Calculated properties

| crystal | space group | case | functional | ionization potential [eV] | measured |
|---|---|---|---|---|---|
| Cu2O | Pbcm | (111) surface | r2SCAN+U+rVV10 | 5.18 | Cu2O (Pn-3m): ionisation energy 5.78 eV ((111) face, 90 K, 6 eV laser photoemission) |
| CuBe3AlO5 | R3m, No. 160 | (11-20) facet | DFT-PBEsol | 4.63 | - |
| HgTlIn2P4 | I-42m | (100) surface | r2SCAN+rVV10 | 5.27 | - |
| CdTe2 | Pa-3 | (100) surface | r2SCAN+rVV10 | 4.84 | - |
| Be2GaSi2N5 | P21, No. 4 | (10-1) facet | DFT-r2SCAN | 6.23 | - |
| barium aluminum niobate | P63/mmc, No. 194 | (11-22) facet | DFT-r2SCAN | 4.59 | - |
| Na2S·5H2O | Cmcm | (112) surface | r2SCAN+rVV10 | 4.61 | - |
| Sr7O(AsO4)4 | R-3m | (01-12) surface | DFT-r2SCAN | 7.07 | - |
| PbAl2S3 | P-31m, No. 162 | (0001) facet | DFT-r2SCAN | 4.38 | - |
| BaAcSiO3N | P21/c, No. 14 | (001) facet | DFT-r2SCAN | 2.94 | - |
| SiP2O7 | P63/m | (10-10) surface | r2SCAN+rVV10 | 9.46 | - |
| boron nitride | R3m, No. 160 | (11-20) facet | DFT-r2SCAN | 6.80 | - |
| Hf2Ta4Os2Rh5Sb5Te2 | C2, No. 5 | (001) facet | DFT-r2SCAN | 4.09 | - |
| hafnium pyroarsenate | C2, No. 5 | (201) facet | DFT-r2SCAN | 7.80 | - |
| KGa3O5 | Pna21, No. 33 | (100) facet | DFT-r2SCAN | 5.82 | - |
| Cd14SnTe16 | I-42m, No. 121 | (110) facet | r2SCAN+rVV10 | 5.13 | - |
| indium titanate | Cmcm, No. 63 | (110) facet | DFT-r2SCAN | 6.57 | - |
| M'-lutetium tantalate | - | (010) facet | DFT-r2SCAN | 7.98 | - |
| LuHf2(CN2)N3 | C2/m | (001) surface | DFT-r2SCAN | 6.84 | - |
| ordered Sn0.0625Ge0.5625Si0.375 | F-43m, No. 216 | (100) facet | DFT-r2SCAN | 4.83 | - |
| K7NaSn8O12 | R32, No. 155 | (10-14) facet | DFT-r2SCAN | 2.93 | - |
| CuBeGaSeS2 | Cc, No. 9 | (010) facet | r2SCAN+rVV10 | 5.34 | - |
| wurtzite-derived zinc silicon nitride | - | (100) facet | DFT-r2SCAN | 5.64 | - |
| cubic indium germanate | - | (211) facet | DFT-r2SCAN | 6.11 | - |